Computed values

Compound  Symmetry  Case  Method  Calculated band gap [eV]  experiment
MgO  Fm-3m  (110) surface, 9.0 Å film  DFT (PBEsol)  2.03  bulk MgO (rock-salt, Fm-3m): band gap 7.8 eV (approximate)
cubic FePb2TaO6  Fm-3m  -  RPBE  0.42  -
3R-molybdenum diselenide  -  sheet, 4-layer slab  HSE06@PBE  1.28  MoSe2 (3-layer polytype, R3m): optical gap 1.51 eV (nanostructure, 2 layers, photoluminescence)
In4AlP3As2  R3m  (11-20) surface, 8.4 Å film  HSE06 hybrid DFT  1.89  -
zincblende SiGe  F-43m  -  GW (G0W0@PBE)  1.01  Si0.5Ge0.5 (alloy, amorphous): optical gap 1.45 eV (film, hydrogenated a-Si,Ge:H, about 50 at.% Ge, glow discharge, Tauc plot)
germanium selenide  -  sheet  HSE06 hybrid DFT  1.61  -
monoclinic Mo2S3Se  P2/m  sheet, 2-layer slab  HSE06@PBE  1.73  Mo2S3Se (alloy, P63/mmc): optical gap 1.79 eV (1 layer, photoluminescence)
monoclinic lithium metatitanate  C2/c  (010)-oriented surface, slab thickness = 12.8 Å  revPBE  1.94  -